compound; space group; case; theory; remark; cell volume per atom [Å^3/atom]; lab value
rhombohedral Mo₃S₄; R-3; ε_[1-100] = -2.25%, uniaxial; r²SCAN; -; 19.1; unstrained Mo3S4 (R-3): volume 18.99 Å³/atom (diffraction)
monoclinic ordered Y₂HfAs₂.₅P₀.₅; Cm; ε_[010] = +2.4%, uniaxial; r²SCAN; -; 22.6; -
tetragonal ordered ScTe₀.₅Se₀.₅; P4/mmm; -; HSE12; -; 22.6; -
trigonal TiNbMo₂N₄; P-3m1; -; r²SCAN; -; 10.1; -
Li8Hg; I4/mmm; -; r2SCAN-L; -; 18.1; -
EuFCl; P4/nmm; -1% uniaxial strain along [001]; MACE-MPA-0 (machine-learned potential); -; 19.1; -
trigonal ScInPbCl₆; P312; ε_[0001] = +1.5%, uniaxial; HSE; -; 33.4; -
Fe4Co3NiB4; Amm2; -; PET-OMat-S (machine-learned potential); -; 8.8; -
tetragonal Hf₃FeIr₂; P4/mmm; +2.4% isotropic strain within the (001) plane; GGA-PBEsol; -; 16.8; -
tetragonal ordered MgSn₀.₅Si₀.₅N₂; I-4; -; GGA-PBEsol; -; 12.2; -
cubic MgZrPdAg; F-43m; -; PET-OMat-S (machine-learned potential); -; 18.5; -
monoclinic C₆H₆F₈O₆; C2/c; under 1 GPa; DFT-LDA; -; 9.0; C6H6F8O6 (C2/c) at ambient pressure: volume 11.06 Å³/atom (293 K, diffraction)
tetragonal FePdNi; I4mm; -; MACE-MPA-0 (machine-learned potential); -; 13.0; -
tetragonal Co₅Ir; P4/mmm; -0.5% isotropic strain within the (001) plane; MACE-MPA-0 (machine-learned potential); -; 11.6; -
orthorhombic Li₂GeO₃; Imm2; -; GGA-PBEsol; -; 10.5; Li2GeO3 (Cmc21): volume 10.66 Å³/atom (diffraction)
hexagonal Sc₃Pd₂Sn₄; P-6; -; rev-vdW-DF2; -; 21.9; -
tetragonal ordered Cs₀.₅Rb₀.₅CaSb; P4mm; -; GGA-PBEsol; -; 40.7; -
TiS3; P21/m; -; r2SCAN+D3(BJ); -; 18.4; volume 18.12 Å³/atom (293 K, diffraction)
rhombohedral ScPd₂Ga₄; R-3m; ε_[11-20] = -1%, uniaxial; HSE; -; 16.7; -
orthorhombic Ca₂Co₂CuO₅; Amm2; +1% isotropic strain within the (001) plane; GGA-PBEsol; doubtful; 11.5; -
tetragonal Sc₅Co₄Ge; P4/mmm; -; DFT-LDA; doubtful; 14.7; -
rhombohedral InGa₆P₇; R3m; -; GFN1-xTB (tight binding); -; 22.8; -
tetragonal Ta₂Si; I4/mcm; ε_[100] = -1.6%, uniaxial; r²SCAN; -; 15.9; -
BeMg4Te5; I-4; -; GGA-PBEsol; -; 30.8; -
cubic VGaF₃; Pm-3m; -2% isotropic strain within the (001) plane; r2SCAN+rVV10; -; 13.3; -
rhombohedral Ag₃InSnBi; R3; -; GGA-PBEsol; -; 21.7; -
rhombohedral SbGa₄NAs₄; R3m; -; HSE; -; 21.6; -
Li2AgAsI6; R-3; at 2 GPa; GGA-PBEsol; -; 28.1; -
orthorhombic GaAlO₃; Pnma; -; r²SCAN; -; 8.8; -
tetragonal Ba₇FeBi₂O₂; I4/mmm; -; r²SCAN; -; 35.4; -
monoclinic GdO₂; C2/m; -; HSE; -; 13.5; -
triclinic YTiAu₆; P1; -; PET-OMat-S (machine-learned potential); -; 18.7; -